Calculated properties

Task: estimate the AM05 result for scandium(III) sulfide in Fddd, orthorhombic.
Answer: calculated widest gap in the density of states around EF 0.958 eV and calculated energy of the lowest unoccupied state relative to the highest occupied state 0.958 eV
Experimentally, it has a band gap of 2.8 eV.

Task: estimate the r2SCAN0 result for a neutral copper-site vacancy (VCu) in Cs2AgCuO4 in Amm2, orthorhombic (32-atom host supercell) (remark: doubtful).
Answer: calculated widest gap in the density of states around EF 1.944 eV

Q: What does mBJ give for kesterite Cu2ZnSnSe4 in I-4?
A: The calculated widest gap in the density of states around EF is 0.640 eV and the calculated energy of the lowest unoccupied state relative to the highest occupied state is 0.383 eV.
In the lab, Cu2ZnSnSe4 (I-4) shows a band gap of 1.0 eV (tetragonal).

Task: estimate the HSE06 result for Ir substituting for V in CaV2O5 in Pmmn (1 in 8).
Answer: calculated widest gap in the density of states around EF 1.283 eV, calculated energy of the lowest unoccupied state relative to the highest occupied state 1.283 eV, M_tot per cell 0.000 Bohr magnetons and largest single-site spin moment (m_max) 0.816 Bohr magnetons

Q: What does PBEsol give for an arsenic-on-oxygen substitution (AsO) (site 2 of 4) in alpha-strontium metatantalate (on 1 of 24 sublattice sites)?
A: The calculated widest gap in the density of states around EF is 1.084 eV and the calculated energy of the lowest unoccupied state relative to the highest occupied state is 0.389 eV.
In the lab, undoped SrTa2O6 (Pnma) shows a band gap of 4.4 eV (powder, diffuse-reflection absorption spectroscopy).

Q: What does AM05 give for an iodine-on-selenium substitution (ISe) (site 4 of 4) in ordered Mg0.5Zn0.5S0.5Se0.5 in Pm, monoclinic (on 1 of 8 sublattice sites) (remark: doubtful: the run may have ended in a false, metastable or unconverged electronic or spin state)?
A: The calculated widest gap in the density of states around EF is 1.442 eV.

Task: estimate the optB86b-vdW result for BaMgB2O5 in C2, monoclinic.
Answer: calculated widest gap in the density of states around EF 4.450 eV and calculated energy of the lowest unoccupied state relative to the highest occupied state 4.450 eV

Q: What does r2SCAN0 give for a neutral zinc-site vacancy (VZn) (site 1 of 3) in Mg2CdZn3S6 in Cm, monoclinic (48-atom host supercell)?
A: The calculated widest gap in the density of states around EF is 3.065 eV, the M_tot per cell is 2 Bohr magnetons and the largest single-site spin moment (m_max) is 0.460 Bohr magnetons.

Task: estimate the BLYP result for delafossite YCuO2 in R-3m.
Answer: calculated widest gap in the density of states around EF 2.837 eV and calculated energy of the lowest unoccupied state relative to the highest occupied state 2.837 eV
Experimentally, YCuO2 (phase not stated) has an optical gap of 3.5 eV.

Task: estimate the HSE06 result for an iron-on-gallium substitution (FeGa) (site 1 of 6) in InGa6P3As4 in R3m, rhombohedral (on 1 of 18 sublattice sites) (remark: doubtful).
Answer: calculated widest gap in the density of states around EF 0.870 eV

Q: What does LDA give for a neutral tungsten antisite on the molybdenum site (WMo) in ordered W0.5Mo0.5S0.5Se1.5 in P21/m, monoclinic (24-atom host supercell)?
A: The calculated widest gap in the density of states around EF is 0.873 eV and the calculated energy of the lowest unoccupied state relative to the highest occupied state is 0.873 eV.

Q: What does CAM-B3LYP give for calcium orthostannate in Pbam, orthorhombic?
A: The calculated widest gap in the density of states around EF is 7.559 eV and the calculated energy of the lowest unoccupied state relative to the highest occupied state is 7.559 eV.
As measured, it has a band gap of 5.05 eV.

Task: estimate the HSE06+D3(BJ) result for ordered In0.5Ga0.5S0.5Se0.5 in C2/m, monoclinic.
Answer: calculated widest gap in the density of states around EF 1.814 eV and calculated energy of the lowest unoccupied state relative to the highest occupied state 1.814 eV

Q: What does HSE06 give for Pb3CdS2Se2 in R-3m?
A: The calculated widest gap in the density of states around EF is 0.974 eV and the calculated energy of the lowest unoccupied state relative to the highest occupied state is 0.974 eV.

Q: What does LDA give for a hydrogen-on-oxygen substitution (HO) (4-fold site) in hafnia in Pca21, orthorhombic (on 1 of 16 sublattice sites) (remark: doubtful: the moment doesn't fit the electron count, so bands are partly filled on this k-mesh)?
A: The calculated widest gap in the density of states around EF is 3.261 eV and the calculated energy of the lowest unoccupied state relative to the highest occupied state is 0.000 eV.
In the lab, undoped HfO2 (phase not stated) shows a band gap of 5.8 eV (approximate).

Q: What does HSE06 give for Zr substituting for Ti in half-Heusler TiRhSb in F-43m (1 in 8)?
A: The calculated widest gap in the density of states around EF is 1.506 eV and the calculated energy of the lowest unoccupied state relative to the highest occupied state is 1.506 eV.